Calculated properties

Al3RbSiSb2 (Ama2, #40) by HSE -> heat of formation -0.19 eV/atom
Ti12La14O45 (P1, #1) by r2SCANh -> calculated band gap Eg 4.04 eV
ScLu2LaBa3O9 (R3, #146) by r²SCAN -> heat of formation -3.45 eV/atom
BeCo3Si4 (C2/m, #12) by isotropic Eliashberg theory in r2SCAN -> superconducting critical temperature Tc (isotropic Migdal–Eliashberg, r2SCAN) 2.1 K
Al5Mn3ReSi3 (P4mm, #99) by r²SCAN -> calculated band gap Eg 0.00 eV
Nb4LaSr2SbO8 (P21/m, #11) by r²SCAN -> mass density 6.23 g/cm^3, energy above the lowest-energy combination of other phases 55 meV/atom, E_coh per atom 6.34 eV/atom
AgYTe2 (R3m, #160), temperature: 900, bands: hse06, carriers: holes, doping: 19 by strained cells' levels (r2SCAN, without spin-orbit coupling) -> DP constant for holes 2.0 eV
Mo7NbAsSe (P4mm, #99), (001) facet by r2SCAN+D4 -> γ_surf 0.28 J m⁻²
zinc-blende magnesium telluride by HSE06+D3 -> total magnetic moment per atom 0.00 Bohr magnetons per atom
La2IrTe (R-3m) by r²SCAN -> mean imaginary relative permittivity ε″ due to interband transitions in the 800–2500 nm range 5.7, volume-normalized absorption cross-section of a small spherical particle in water, averaged over λ = 700–1350 nm 6.9 μm² per μm³, volume-normalized absorption cross-section of a small spherical particle in water, averaged over λ = 400–700 nm 8.0 μm² per μm³
NbAlMnO5 (P-1, #2) by HSE06, on the structure from r2SCAN+U -> electronic dielectric constant 3.88
Al4Ga4Fe17V7 (I4/mmm, #139) by r²SCAN -> mass density 7.24 g/cm^3, energy above the lowest-energy combination of other phases 34 meV/atom, E_coh per atom 4.49 eV/atom, Fermi-level density of states 0.38 per eV per atom
Co3Fe5 (Im-3m, #229) by r²SCAN -> total magnetic moment per atom 2.38 Bohr magnetons per atom
AlMg2AgS4 (Pmn21, #31) by r²SCAN -> heat of formation -1.29 eV/atom
OsRuSi3 (Pbcn, #60) by r²SCAN -> mass density 8.98 g/cm^3, energy above the lowest-energy combination of other phases 19 meV/atom, E_coh per atom 6.22 eV/atom
AuSe (P21/c) by r2SCAN+D4 -> cell volume per atom 22.6 Å3/atom [measured: AuSe (C2/m): volume = 23.02 Å³/atom (diffraction)]